According to PBEsol on HSE06 bands+SOC, CuPt-ordered InAlP2 in R3m has a mean mobility of electrons over crystal directions at 300 K of 317.9 cm²/Vs, a μn (⊥ c, T = 300 K) of 288.6 cm²/Vs, a μe,∥c (300 K) of 376.5 cm²/Vs, a μe along the stress axis at 300 K of 376.5 cm²/Vs, a mean transverse electron mobility (⊥ to the loading axis, 300 K) of 288.6 cm²/Vs and a hole mobility μh at 300 K (averaged over directions) of 169.2 cm²/Vs. Experimentally, Al0.5In0.5P (alloy, F-43m) has an electron mobility of 400 cm²/(V s) (1e+17 carriers per cm³, 300 K, n-type, Se-doped).

According to r2SCAN meta-GGA, AlKC2O6 in R-3 (remark: without LO-TO splitting) has a highest-frequency Γ mode without LO–TO splitting of 1455 1/cm.

At the vdW-DF-cx level, BiSn2SbS5 in R3m shows a volume of 24.8 Å³ per atom.

At the AM05 level, TiTaCoAl5 in P4/mmm (on the lattice of TiTaNbAl5) shows a calculated electronic band gap of 0.00 eV.

According to CHGNet 0.3.0 (machine-learned potential), Ti6O in P-31m (uniaxial strain ε = -2% along [11-20]) has a volume of 15.5 Å³ per atom. Experimentally, unstrained Ti6O (P-31m) has a volume of 15.43 Å³/atom (diffraction).

At the SevenNet-l3i5+D3(BJ) (machine-learned potential) level, LaHCl2 in R3m shows a volume of 22.1 Å³ per atom.

According to SevenNet-l3i5 (machine-learned potential), RhSrF6 in R-3 (using the CaRhF6 cell parameters) (remark: without LO-TO splitting) has a highest-frequency Γ mode without LO–TO splitting of 568 1/cm.

According to v2-sregTM, Ru7Pd in Im-3m (on the lattice of Fe7Pd) has a calculated electronic band gap of 0.00 eV.

At the r2SCAN meta-GGA level, ordered Ta0.25Nb0.75NO in P1 shows an average bond length from Nb to its 7 closest atoms of 2.097 Å.

At the HSEsol level, BiRb2CsF6 in R3 (+1% biaxial strain parallel to (0001), zero out-of-plane strain) shows a calculated electronic band gap of 6.17 eV.

At the r2SCAN meta-GGA level, Sc2LaNC2 in P-3m1 shows a volume of 14.5 Å³ per atom.

At the DD-r2SCANH level, AuPS2 in Pm (+1% biaxial strain in the (100) plane) shows a calculated smallest direct gap of 1.902 eV.

According to DFT (PBEsol), Ca6STeSe4 in C2/m (remark: doubtful) has a conduction-band effective mass of 0.37 m₀.

According to DFT-LDA, CuAgSc2 in Cmcm has a near-Fermi-level density of states (DOS, window half-width ≈ 0.2 eV) of 0.726 states/eV per atom.

According to r2SCAN meta-GGA, MgBe5S2Te4 in P3m1 has a calculated density of 4.163 g cm⁻³, a mean nearest-neighbour (NN) spacing of 2.317 Å, a unit-cell edge length a of 3.907 Å, a lattice constant c of 19.43 Å and an average Be-site bond length (4 nearest neighbors) of 2.361 Å.

At the PET-MAD-S 1.6+D3(BJ) (machine-learned potential) level, InAlN2 in R-3m (+0.8% biaxial strain in the (11-20) plane) shows a volume of 10.4 Å³ per atom.

At the PET-OMAD-S (machine-learned potential) level, ZnPb3Se2Te2 in Amm2 shows a volume of 30.0 Å³ per atom.

At the DFT (PBEsol) level, WMnMoAl in F-43m (on the lattice of WMnFeAl) shows a lowest optical-branch frequency at the BZ center (negative for an imaginary mode) of 213.1 1/cm.

According to vdW-DF2, Mg4SSe3 in Pm-3m has a volume of 21.1 Å³ per atom.

At the r2SCAN meta-GGA level, bcc tantalum (uniaxial strain ε = +2% along [001]) shows an in-plane ρλ product of 4.279 10⁻¹⁶ Ω m², a ρλ figure of merit for c-axis transport of 4.546 10⁻¹⁶ Ω m², a strain energy of 2.274 meV/atom and a uniaxial stress (tension positive) of 2.437 GPa.

According to PET-OMat-S+D3(BJ) (machine-learned potential), IrPSe in Pmn2_1 has a volume of 16.9 Å³ per atom.

At the HSE06 hybrid DFT level, PdAuNiSn2 in P3m1 shows a formation energy of -0.32 eV atom⁻¹.

At the DFT-LDA level, AlGaInAs3 in Cc shows a volume of 23.9 Å³ per atom.

At the r2SCAN meta-GGA level, GaTi3C in Pm-3m shows a unit-cell edge length a of 4.150 Å, a calculated density of 5.234 g cm⁻³, a mean nearest-neighbour (NN) spacing of 2.247 Å and an average bond length from Ga to its 12 closest atoms of 2.935 Å.

According to DD-RSH-CAM, RbSbO2 in C2/c has a calculated electronic band gap of 4.45 eV.

According to HSEsol+SOC, LaRhTe in F-43m (on the lattice of ScRhTe) has a calculated smallest direct gap of 1.400 eV.

At the DFT-LDA level, Ga3CoLa in I4mm shows a near-Fermi-level density of states (DOS, window half-width ≈ 0.2 eV) of 0.775 states/eV per atom.

According to DFT (PBEsol), SnHfO4 in C2/c (+1.5% biaxial strain parallel to (100), zero out-of-plane strain) (remark: without LO-TO splitting) has a highest-frequency Γ mode without LO–TO splitting of 684 1/cm.

According to AM05, Ti2ScKO6 in Imm2 (using the KScHf2O6 cell parameters) has a calculated electronic band gap of 2.06 eV.

At the PET-OMat-S (machine-learned potential) level, Co3ScB2 in P6/mmm shows a volume of 10.2 Å³ per atom. Experimentally, it has a volume of 10.23 Å³/atom (diffraction).

At the DFT-LDA level, Ba2Au2Sn in C2/m shows a near-Fermi-level density of states (DOS, window half-width ≈ 0.4 eV) of 0.463 states/eV per atom.

At the r2SCAN meta-GGA level, Sr3AsIBr2 in P4/mmm shows an average high-frequency dielectric constant of 4.441 and a direction-averaged n(0) of 2.107.